Simulation summary

With PET-OMat-S (machine-learned potential), we obtain for CaPd2As2 [I4/mmm] a volume per atom of 19.5 Å³/atom.

Calculations on rhombohedral In<sub>2</sub>PAs [R3m, rhombohedral] ((0001) biaxial strain, ε = +1.2%) with GFN1-xTB (tight binding) yield a volume per atom of 27.6 Å³/atom.

Calculations on cubic InN (indium nitride) [F-43m, cubic] with PBE yield a volume per atom of 16.0 Å³/atom. Experimentally, InN (P63mc) has a volume of 15.39 Å³/atom (diffraction).

Calculations on fluorite hafnium dihydride with PET-OMat-S (machine-learned potential) yield a volume per atom of 8.8 Å³/atom. As measured, HfH2 (I4/mmm) has a volume of 8.77 Å³/atom (diffraction).

With PBE, we obtain for Ag4CuInSn2 [Pm] (-3% biaxial strain in the (010) plane) a volume per atom of 19.7 Å³/atom.

Calculations on tetragonal Sn<sub>3</sub>MgO<sub>4</sub> [P4mm, tetragonal] (under 8 GPa pressure) with MACE-MPA-0+D3(BJ) (machine-learned potential) yield a volume per atom of 14.8 Å³/atom.

With PBEsol, we obtain for tetragonal BTO ((001) biaxial strain, ε = -1%) a volume per atom of 12.7 Å³/atom. As measured, unstrained BaTiO3 (P4mm) has a volume of 12.81 Å³/atom (298 K, diffraction).

Calculations on orthorhombic Al<sub>7</sub>Ni [Cmmm, orthorhombic] with PBE yield a volume per atom of 15.5 Å³/atom.

Calculations on trigonal Al<sub>2</sub>V<sub>8</sub>C<sub>3</sub>N<sub>3</sub> [P3m1, trigonal] with PBE yield a volume per atom of 10.5 Å³/atom.

With GFN1-xTB (tight binding), we obtain for monoclinic NiPtCo<sub>2</sub>Si<sub>4</sub> [Pm, monoclinic] (remark: doubtful: it relaxed to a cell whose proportions differ from the given one's by over 8%) a volume per atom of 13.5 Å³/atom.

Calculations on trigonal Mg<sub>3</sub>S<sub>2</sub>Se [P31m, trigonal] with PBEsol yield a volume per atom of 23.7 Å³/atom.

Calculations on beta-tin Ge [I41/amd] with GFN1-xTB (tight binding) yield a volume per atom of 19.2 Å³/atom. Experimentally, Ge (Fd-3m) has a volume of 22.64 Å³/atom (298 K, diffraction).